Task: estimate the rev-vdW-DF2 result for C2Cl4N3P [Cmcm] (under biaxial strain of +0.5% in the (001) plane).
Answer: volume 19.4 Å³ per atom

Task: estimate the MACE-MPA-0 (machine-learned potential) result for tetragonal Mo2B [I4/mcm] (-3% biaxial strain in the (100) plane).
Answer: volume 11.6 Å³ per atom
As measured, unstrained Mo2B (I4/mcm) has a volume of 12.15 Å³/atom (diffraction).

Q: What does r²SCAN give for Sr2Au3AlGe4 [P-4m2] (+1.6% uniaxial strain along [001])?
A: The volume is 21.2 Å³ per atom.

Q: What does optB88-vdW give for SiCl3 [R-3] (-1.6% biaxial strain in the (0001) plane)?
A: The volume is 26.6 Å³ per atom.

Q: What does r²SCAN give for CoTe [I4/m]?
A: The volume is 19.2 Å³ per atom.

Q: What does HSE06 give for CrRu2Rh6 [C2/m]?
A: The volume is 13.2 Å³ per atom.

Q: What does SevenNet-0 (machine-learned potential) give for Ca2Cu3Zn [R-3m]?
A: The volume is 18.3 Å³ per atom.

Q: What does PBEsol give for CuCo2Sn2 [Pmma]?
A: The volume is 14.9 Å³ per atom.

Q: What does MACE-MPA-0 (machine-learned potential) give for Ti4MoCu3 [P4/mmm]?
A: The volume is 14.9 Å³ per atom.

Task: estimate the rVV10 result for C3H6N8O6 [P-1] (at 1 GPa).
Answer: volume 9.4 Å³ per atom
In the lab, C3H6N8O6 (P-1) at ambient pressure shows a volume of 10.13 Å³/atom (298 K, diffraction).

Task: estimate the r²SCAN+D3(BJ) result for CH7N3O3 [P21/c].
Answer: volume 8.1 Å³ per atom

Task: estimate the LDA result for Tl2IrBr5 [P4/mmm].
Answer: volume 29.6 Å³ per atom

Q: What does PBEsol give for Mn8Co10NiPd [I4/mmm] (at 5 GPa)?
A: The volume is 10.9 Å³ per atom.

Q: What does MACE-MPA-0 (machine-learned potential) give for GaAlSe2 [I4/mcm]?
A: The volume is 24.1 Å³ per atom.

Task: estimate the HSE06 result for Rb2ScSbTe4 [P2/m].
Answer: volume 35.8 Å³ per atom

Task: estimate the HSE06 result for CaAg6Ge2 [P4/mmm] (under biaxial strain of -2% in the (001) plane).
Answer: volume 19.1 Å³ per atom

Q: What does r²SCAN+rVV10 give for Hf8SiC3 [R-3m]?
A: The volume is 17.7 Å³ per atom.

Task: estimate the PBEsol result for ZrVO4 [P2/c] (FM state).
Answer: volume 10.3 Å³ per atom

Task: estimate the MACE-MPA-0 (machine-learned potential) result for Fe2CuPdTe8 [C2/m].
Answer: volume 25.1 Å³ per atom

Task: estimate the SCAN+rVV10 result for CBr4 [I-42m].
Answer: volume 29.2 Å³ per atom
When CBr4 (C2/c) is measured, the volume is 31.88 Å³/atom (diffraction).

Q: What does HSE06 give for Cs2TlBiCl6 [Fm-3m]?
A: The volume is 38.2 Å³ per atom.

Q: What does MS1 give for LaHfSbO6 [P312] (-0.5% biaxial strain in the (11-20) plane)?
A: The volume is 14.4 Å³ per atom.

Task: estimate the r²SCAN result for Pb2STe [R-3m] (ordered R-3m structure with 25% unlike-atom pairs).
Answer: volume 30.5 Å³ per atom

Task: estimate the r²SCAN+D3(BJ) result for ZrTiVTe6 [Cm] (remark: not the ground state).
Answer: volume 28.7 Å³ per atom

Q: What does r²SCAN give for LiY2Cu2 [P4/mbm] (at 8 GPa)?
A: The volume is 19.0 Å³ per atom.

Q: What does r²SCAN give for AgNaIn2Te4 [I-42m]?
A: The volume is 35.9 Å³ per atom.

Task: estimate the rev-vdW-DF2 result for Al2Te5 [Cmc21].
Answer: volume 32.4 Å³ per atom

Task: estimate the r²SCAN result for Pb2YFe3O8 [P4/mmm].
Answer: volume 12.7 Å³ per atom

Task: estimate the SevenNet-l3i5 (machine-learned potential) result for Cu3Pt9Al4 [Amm2].
Answer: volume 14.5 Å³ per atom

Task: estimate the rVV10 result for CBr2Se4 [Pna21] (-0.75% uniaxial strain along [010]) (remark: doubtful: it relaxed to a cell whose proportions differ from the given one's by over 8%).
Answer: volume 26.9 Å³ per atom
Experimentally, unstrained CBr2Se4 (Pna21) has a volume of 26.82 Å³/atom (diffraction).

Task: estimate the MACE-MPA-0 (machine-learned potential) result for NiPt3Te4 [Fmmm].
Answer: volume 26.2 Å³ per atom

Task: estimate the PBEsol result for RhCo3Ni2Pt6 [I4/mmm].
Answer: volume 13.1 Å³ per atom